Simulation summary

With r2SCAN+U, we obtain for Ba3 Mn1 O9 Ti2 (P63mc) a band gap pressure coefficient of 27.5 meV/GPa, a calculated volume deformation potential of the band gap aV of -3.65 eV, a calculated logarithmic volume derivative of the minimum direct bandgap of -3.14 eV, a d ln M/d ln V of 0.46 and a bulk modulus (K) of 133 GPa.
Calculations on LaErO3 (Pnma) with DFT-r2SCAN (remark: 4f levels left out) yield a band gap pressure coefficient of 10.2 meV/GPa, a calculated volume deformation potential of the band gap aV of -1.56 eV, a calculated logarithmic volume derivative of the minimum direct bandgap of -1.73 eV and a bulk modulus (K) of 153 GPa.
With r2SCAN+rVV10, we obtain for spinel Y2CdS4 a band gap pressure coefficient of -12.5 meV/GPa, a calculated volume deformation potential of the band gap aV of 0.88 eV, a calculated logarithmic volume derivative of the minimum direct bandgap of 0.88 eV and a bulk modulus (K) of 70.1 GPa.
With DFT-r2SCAN, we obtain for Li2CO3 (P63/mcm) a band gap pressure coefficient of -19.2 meV/GPa, a calculated volume deformation potential of the band gap aV of 1.55 eV, a calculated logarithmic volume derivative of the minimum direct bandgap of 1.66 eV and a bulk modulus (K) of 81.2 GPa. When Li2CO3 (C2/c) is measured, the bulk modulus is 31.5 GPa (powder, high-pressure neutron diffraction).
With DFT-r2SCAN, we obtain for hexagonal Y(OH)3 (P63/m) a band gap pressure coefficient of 29.0 meV/GPa, a calculated volume deformation potential of the band gap aV of -2.31 eV, a calculated logarithmic volume derivative of the minimum direct bandgap of -2.31 eV and a bulk modulus (K) of 79.7 GPa.
Calculations on CoSb2-type iridium dinitride with DFT-r2SCAN yield a band gap pressure coefficient of 6.8 meV/GPa, a calculated volume deformation potential of the band gap aV of -2.49 eV, a calculated logarithmic volume derivative of the minimum direct bandgap of -1.77 eV and a bulk modulus (K) of 365 GPa. Experimentally, it has a bulk modulus of 428 GPa.
With r2SCAN+rVV10, we obtain for Cs2TeBr4Cl2 (I4/mmm) a band gap pressure coefficient of -145 meV/GPa, a calculated volume deformation potential of the band gap aV of 2.22 eV, a calculated logarithmic volume derivative of the minimum direct bandgap of 1.18 eV and a bulk modulus (K) of 15.3 GPa.
With DFT-r2SCAN, we obtain for Ca1 Cu1 S1 Se2 Y1 (Cmcm) a band gap pressure coefficient of -20.8 meV/GPa, a calculated volume deformation potential of the band gap aV of 1.24 eV, a calculated logarithmic volume derivative of the minimum direct bandgap of 0.03 eV and a bulk modulus (K) of 59.6 GPa.
With r2SCAN+rVV10, we obtain for C12H10N2O (Pc) a band gap pressure coefficient of -115 meV/GPa, a calculated volume deformation potential of the band gap aV of 1.41 eV, a calculated logarithmic volume derivative of the minimum direct bandgap of 1.41 eV and a bulk modulus (K) of 12.3 GPa.
With DFT-r2SCAN, we obtain for Ca2 N4 Ta1 Y1 (P2/m) a band gap pressure coefficient of -9.3 meV/GPa, a calculated volume deformation potential of the band gap aV of 1.56 eV, a calculated logarithmic volume derivative of the minimum direct bandgap of 1.56 eV and a bulk modulus (K) of 168 GPa.
With r2SCAN+rVV10, we obtain for Ba2AlSbTe5 (Cmc21) a band gap pressure coefficient of -13.7 meV/GPa, a calculated volume deformation potential of the band gap aV of 0.46 eV, a calculated logarithmic volume derivative of the minimum direct bandgap of 0.30 eV and a bulk modulus (K) of 33.3 GPa.
Calculations on Ba1 Co1 Nb2 O8 (P-1) with r2SCAN+U yield a band gap pressure coefficient of -67.3 meV/GPa, a calculated volume deformation potential of the band gap aV of 2.44 eV, a calculated logarithmic volume derivative of the minimum direct bandgap of 2.44 eV, a d ln M/d ln V of 0.20 and a bulk modulus (K) of 36.3 GPa.
Calculations on Mn1 O4 Pt1 (P21/c) with r2SCAN+U yield a band gap pressure coefficient of 14.0 meV/GPa, a calculated volume deformation potential of the band gap aV of -3.21 eV, a calculated logarithmic volume derivative of the minimum direct bandgap of -4.21 eV, a d ln M/d ln V of 0.59 and a bulk modulus (K) of 229 GPa.
With DFT-r2SCAN, we obtain for 6H-perovskite Ba3BiIr2O9 a band gap pressure coefficient of 1.1 meV/GPa, a calculated volume deformation potential of the band gap aV of -0.13 eV, a calculated logarithmic volume derivative of the minimum direct bandgap of -0.21 eV, a d ln M/d ln V of 0.32 and a bulk modulus (K) of 122 GPa.
Calculations on Ba1 Mn1 Se3 Sr1 (Cmcm) with r2SCAN+rVV10 yield a band gap pressure coefficient of -45.0 meV/GPa, a calculated volume deformation potential of the band gap aV of 1.44 eV, a calculated logarithmic volume derivative of the minimum direct bandgap of 1.31 eV, a d ln M/d ln V of 0.05 and a bulk modulus (K) of 32.0 GPa.
Calculations on pyrite-type GeN2 with DFT-r2SCAN yield a band gap pressure coefficient of 40.6 meV/GPa, a calculated volume deformation potential of the band gap aV of -11.1 eV, a calculated logarithmic volume derivative of the minimum direct bandgap of -12.8 eV and a bulk modulus (K) of 274 GPa. Measurements on GeN2 (Pa-3) find a bulk modulus of 284 GPa.